Computed values

## AlAs2Ga2P (No. 44), (001) plane strained biaxially by +1%, remaining dimensions unchanged
RPBE results
m_h* (harmonic average over directions): 0.155 m0
E_strained − E_unstrained: 2.138 meV atom⁻¹
mean in-plane normal stress in the tension-positive convention: 1.429 GPa

## Cl2Li5PS4 (No. 38)
r2SCAN meta-GGA results
m_h* (harmonic average over directions): 1.463 m0

## ordered Sn0.75Si0.25O2 (No. 5), keeping the SiGe3O8 lattice
DFT (PBEsol) results
remark: doubtful
m_h* (harmonic average over directions): 2.768 m0

## Al3As2Sb (No. 119)
AM05 results
m_h* (harmonic average over directions): 0.207 m0
G_VRH: 35.41 GPa
Hill-averaged Young's modulus: 89.55 GPa
c11: 118.0 GPa
c12: 25.87 GPa

## SnBiSbTe4, sheet
DFT-LDA results
m_h* (harmonic average over directions): 0.148 m0

## thortveitite (scandium disilicate)
DFT (PBEsol) results
m_h* (harmonic average over directions): 3.175 m0

## CGe2O6 (No. 21)
revPBE results
remark: doubtful
m_h* (harmonic average over directions): 3.193 m0

## manganese metagermanate ilmenite, external pressure of 10 GPa
LAK results
m_h* (harmonic average over directions): 2.713 m0
maximum local spin moment: 4.492 μ_B
experiment: MnGeO3 (R-3): ordered moment = 4.6 μB (for Mn, at 4.2 K, by neutron diffraction, on a powder)

## InGaO3 (R3c), +5.4% shear strain between [1-100] and [11-20]
DFT (PBEsol) results
remark: doubtful
m_h* (harmonic average over directions): 1.432 m0

## SrBaTi2O6 (P4/mmm), +2% biaxial strain in the (001) plane, other dimensions held
DFT (PBEsol) results
remark: doubtful
m_h* (harmonic average over directions): 1.208 m0
E_strained − E_unstrained: 12.51 meV atom⁻¹

## O4Sc2Zn (No. 227)
DFT-LDA results
m_h* (harmonic average over directions): 0.939 m0

## ordered Sn0.5Si0.5O2 (No. 65), keeping the GeSiO4 lattice
DFT (PBEsol) results
m_h* (harmonic average over directions): 1.181 m0